First-principles data

Hf2ZrC3 (hafnium zirconium carbide) (P-3m1) / r²SCAN / lattice constant a: 3.295 Å / lattice constant c: 8.075 Å
ferrite (iron), (001) face, 15.6 Å thick film / PBE / density of states within about 0.2 eV of the Fermi level: 1.073 states/eV per atom / spin polarisation near the Fermi level: -1.27 % / largest spin moment on one atom: 2.979 μB
Mg5Se2Te3(100) surface (C2/m), 9.2 Å thick film / PBE / ionization potential: 5.18 eV
GaAl3P3As (R3m) / LDA / lattice constant a: 3.876 Å / lattice constant c: 37.99 Å / density: 3.210 g/cm³ / mean distance to the nearest neighbour: 2.360 Å / shortest distance between two atoms: 2.345 Å
half-Heusler MgCuSn(110) surface, 6.5 Å thick film / PBEsol / work function: 4.21 eV
CuAg7O4 (copper silver oxide) (R-3m), neutral antisite Cu on the Ag sublattice (Cu_Ag) (site 3 of 3), supercell size: 24 atoms, reference: pure elements / PBE / formation energy: -0.60 eV
TaSiC2 (P-4m2) / PET-OMat-S (machine-learned potential) / volume: 12.4 Å³/atom
Ca-Ag compound CaAg (Cmcm), neutral Ag vacancy (V_Ag), 24-atom simulation cell, Ag-rich chemical potentials / PET-MAD-S 1.6 (machine-learned potential) / formation energy: 0.74 eV
zirconium disulfide (P-3m1), atomically thin sheet, thickness of 3 layers / r²SCAN / ionization potential: 6.70 eV [observed: ZrS2 (P-3m1): ionisation energy 6.9 eV (single crystal, (001) face, photoemission threshold)]
SnGeSi4(11-20) surface (P3m1), slab thickness 8.1 Å, H-passivated / r²SCAN / electron affinity: 3.38 eV
Li2TaNbO6 (lithium tantalum niobium oxide) (R-3), (11-20) face, 10.4 Å thick film / HSE06@PBE / ionization potential: 8.02 eV
CdAlGaTe4 (cadmium aluminum gallium telluride) (I-4) / PET-OMAD-S (machine-learned potential) / elastic constant C44: 24.85 GPa / highest zone-centre vibration of the computed cell: 325.2 cm⁻¹ / energy of mixing from CdAl2Te4 and CdGa2Te4 in the I-4 structure: 3.244 meV/atom / Poisson's ratio (Hill average): 0.253 / longitudinal speed of sound in a polycrystal: 3.078 km/s / transverse speed of sound in a polycrystal: 1.769 km/s
Ge7C (P3m1), neutral C vacancy, 32-atom cell, C-rich / TPSS (remark: doubtful: it includes the strain energy of another functional's geometry) / formation energy: -2.05 eV
HgZnTe2 (mercury zinc telluride) (R3m) / PBEsol / lattice constant a: 4.448 Å / lattice constant c: 21.85 Å
Sn4Te3S3Se2, atomically thin sheet / r²SCAN+D3(BJ) / formation energy: -0.28 eV/atom
CdHg3Te4 (Pm-3m) / PET-OMat-S (machine-learned potential) / shear modulus (Hill average): 18.75 GPa / Young's modulus (Hill average): 49.84 GPa / highest zone-centre vibration of the computed cell: 112.7 cm⁻¹ / Poisson's ratio (Hill average): 0.329 / longitudinal speed of sound in a polycrystal: 2.898 km/s / transverse speed of sound in a polycrystal: 1.463 km/s
GaAl3N4 (gallium aluminum nitride) (P-43m), neutral Al vacancy (V_Al), cell size N_atoms = 32 / PBE / computed widest gap near the Fermi level: 2.543 eV / computed gap between filled and empty levels: 0.514 eV [observed: Al0.75Ga0.25N (alloy, wurtzite, P63mc): band gap 5.25 eV (film, 300 K, deep-UV photoluminescence)]
Mn-Fe compound MnFe5 (P-3m1) / MEAM (force field) / elastic constant C44: 73.08 GPa / Poisson's ratio (Hill average): 0.279
SiGe3 (P-4m2) / Tersoff (force field) / highest zone-centre vibration of the computed cell: 434.2 cm⁻¹ / energy of mixing from Si and Ge in the Fd-3m structure: 6.123 meV/atom
AlGa2N3 (aluminum gallium nitride) (Imm2), (100) face, 6.3 Å thick film / HSE06@PBE / computed band gap: 3.12 eV [observed: AlGa2N3 (alloy, P63mc): band gap 4.09 eV (film, photoluminescence peak)]
WMo3N4 (tungsten molybdenum nitride) (P-3m1), Ta-on-W substitution (Ta_W), substituted fraction x = 1/4 / r²SCAN / density of states within about 0.4 eV of the Fermi level: 0.351 states/eV per atom
Ta2AsP(11-20) surface (P-6m2), 6.6 Å thick film / r²SCAN / ionization potential: 4.55 eV
Pt10AuAlP2 (Pmmm) / PBE / lattice constant a: 3.910 Å / lattice constant b: 7.088 Å / lattice constant c: 7.901 Å / density: 16.96 g/cm³ / mean distance to the nearest neighbour: 2.519 Å / mean distance from P to its 8 nearest neighbours: 2.442 Å
In3PSb2 (P3m1), Pb-on-In substitution (Pb_In) (next to 4 Sb), substituted fraction x = 1/12 / r²SCAN / density of states within about 0.4 eV of the Fermi level: 0.122 states/eV per atom
chalcopyrite cadmium germanium phosphide(110) surface (I-42d), 10.1 Å thick film / PBE / ionization potential: 5.36 eV
GaAl6As7 (gallium aluminum arsenide) (Cm), neutral As vacancy (V_As) (site 3 of 7), supercell size: 42 atoms, reference: pure elements / PBE / formation energy: 3.19 eV
β-TaNO(001) surface, 5.1 Å thick film / LDA / mean distance to the nearest neighbour: 1.932 Å / distance between the film's outermost nuclei: 4.595 Å / shortest distance between two atoms: 1.902 Å
WMoO6 (tungsten molybdenum oxide) (Pm), atomically thin sheet, thickness of 2 layers / rev-vdW-DF2 (remark: doubtful) / electron affinity: 7.21 eV
IrCoNiSi6 (iridium cobalt nickel silicide) (P3m1), (11-20) face, 3.9 Å thick film / PBEsol / mean distance to the nearest neighbour: 2.292 Å / distance between the film's outermost nuclei: 2.073 Å / shortest distance between two atoms: 2.255 Å
sphalerite-type cadmium selenide(110) surface, 10.8 Å thick film / PBE+D4 / computed smallest direct gap: 1.241 eV [observed: bulk CdSe (sphalerite, F-43m): band gap 1.7 eV (300 K, direct)]
ZrGeSi4N8 (Pm) / revPBE (remark: doubtful: the cell and its end members may not have kept one structure) / energy of mixing from GeSi2N4 and ZrSi2N4 in the Pm structure: 24.24 meV/atom
Cd2Zn3S5 (cadmium zinc sulfide) (R3m) / AM05 / computed band gap: 1.60 eV